Crystal  Space group  System  Theory  Remark  Result  experiment
In4Ga2P3As3  Cm  -  PBEsol+D3(BJ)  doubtful: it includes the strain energy of another functional's geometry  ΔEf -0.18 eV per atom  -
D03 Fe3Ga  Fm-3m  -  DFT-PBE  -  V/N 12.2 Å3/atom  Fe3Ga (Pm-3m): volume 12.67 Å³/atom (diffraction)
ScVGe4  F222  -  SevenNet-0 (machine-learned potential)  -  ΔEf -0.34 eV per atom  -
Hf2CoNi3Si4  C222  +1.5% biaxial strain in the (001) plane  SevenNet-0 (machine-learned potential)  -  V/N 13.7 Å3/atom  -
AgCoAl2  R3m  -  EAM (force field)  -  stiffness matrix element C44 37.44 GPa; Poisson's ratio (Hill) 0.337; longitudinal sound speed in the polycrystalline material 5.334 km/s; polycrystalline transverse sound velocity 2.643 km/s; Debye temperature derived from elastic moduli 355.6 K  -
LiBiI4  Imma  +1% biaxial strain in the (001) plane  DFT-PBE  -  V/N 41.2 Å3/atom  -
Pb3CdSeTe3  Pmmm  -  PET-OMat-S (machine-learned potential)  -  V/N 32.4 Å3/atom  -
ordered Zn2Ge0.5Si0.5O4  I-4  -  DFT-PBE  -  electron effective mass 0.30 m₀  -
MgO (magnesium monoxide)  -  -3% uniaxial strain along [111]  DFT (LDA)  -  hole conductivity effective mass (directional harmonic mean) 0.861 m₀; E_strain 9.259 meV per atom; stress along the uniaxial loading direction (positive for tension) -10.57 GPa  -
open-framework elemental silicon (Si24)  -  -  DFT-PBEsol  doubtful  Debye temperature derived from elastic moduli 550.7 K  Si (phase not stated): Debye temperature 658 K (1 to 100 K, calorimetric)
SnO  Pmn21  -  PBE+D3(BJ)  -  V/N 18.5 Å3/atom  SnO (P4/nmm): volume 17.48 Å³/atom (diffraction)
InGa2As3  I-4m2  -  DFT-PBEsol  -  V/N 24.5 Å3/atom  -